Task: estimate the r2SCAN meta-GGA result for SrAgCO₃F (P6̄m2).
Answer: average volume per atom 15.1 Å^3/atom

Q: What does N12 give for Co10SiGe (Imm2)?
A: The average volume per atom is 10.6 Å^3/atom.

Q: What does PET-MAD-S 1.6 (machine-learned potential) give for monoclinic Cu2GeS3 (Cc) (+0.8% uniaxial strain along [001])?
A: The average volume per atom is 18.3 Å^3/atom.

Q: What does rev-vdW-DF2 give for HfS2 (R-3m) (-1% uniaxial strain along [0001])?
A: The average volume per atom is 22.5 Å^3/atom.

Q: What does PET-OMAD-S+D3(BJ) (machine-learned potential) give for Al₂GaP₂As (Imm2)?
A: The average volume per atom is 20.6 Å^3/atom.

Q: What does PET-OMAD-S (machine-learned potential) give for AgCaAs (I4/mmm)?
A: The average volume per atom is 21.3 Å^3/atom.
When AgCaAs (P-62m) is measured, the volume is 21.32 Å³/atom (diffraction).

Q: What does r2SCAN+D3(BJ) give for SnHfS₄ (P3̄m1) (superlattice, 2/2 stacking)?
A: The average volume per atom is 22.7 Å^3/atom.

Task: estimate the r2SCAN meta-GGA result for B20 manganese monogermanide.
Answer: average volume per atom 13.8 Å^3/atom

Q: What does HSE06 hybrid DFT give for Ga₄InN₂As₃ (R3m) (at 3 gigapascals)?
A: The average volume per atom is 18.4 Å^3/atom.

Q: What does PET-MAD-S 1.6+D3(BJ) (machine-learned potential) give for Ga3B2As5 (Imm2)?
A: The average volume per atom is 18.4 Å^3/atom.

Q: What does SG4 give for Ir₂CaBaGe₆ (Amm2) (at 3 gigapascals)?
A: The average volume per atom is 19.3 Å^3/atom.

Q: What does HSE06 hybrid DFT give for TiSrSb (I4/mmm) (ε_biax = +1% in the (110) plane)?
A: The average volume per atom is 28.1 Å^3/atom.